First-principles data

ThIrP in P-6m2; DFT (PBEsol); volume: 19.4 Å³ per atom
trigonal AcLaCs2O4 in P-3m1, no. 164; r2SCAN meta-GGA; volume: 22.0 Å³ per atom
rutile GeO2 in P42/mnm; r2SCAN meta-GGA; volume: 9.3 Å³ per atom [expt.: volume = 9.23 Å³/atom (diffraction)]
NaZn2InS4 in R-3m; r2SCAN meta-GGA; volume: 20.4 Å³ per atom
trigonal HfLi2I6 in P-31m, no. 162; r2SCAN+rVV10; volume: 33.9 Å³ per atom
TiTaOs2 in Fm-3m; r2SCAN meta-GGA; volume: 15.3 Å³ per atom
NaGaSe2 in I-42d; DFT (PBEsol); volume: 26.1 Å³ per atom
SrAlSiH in P3m1; r2SCAN meta-GGA; volume: 19.1 Å³ per atom